DFT results

gamma-antimony(III) oxide was studied in HSE, where its theoretical least direct gap equals 3.72 eV and its theoretical band gap with spin-orbit coupling equals 3.51 eV. Experiment gives Sb2O3 (Fd-3m) an optical gap of 4.0 eV (roughly, for indirect transitions, at an unstated temperature, by optical measurements). Experiment gives Sb2O3 (orthorhombic, Pccn) an optical gap of 3.3 eV.
Within r²SCAN, MoAl2O6 in P-31m (no spin) is found to have a formation energy of -2.69 eV/atom.
AlSbO3S in Cmcm was studied in r2SCAN+rVV10, where its volume equals 15.6 Å³/atom.
Co2Ga3 in I4/mmm was studied in r²SCAN, where its highest vibration at Γ, without the longitudinal shift equals 289 cm⁻¹.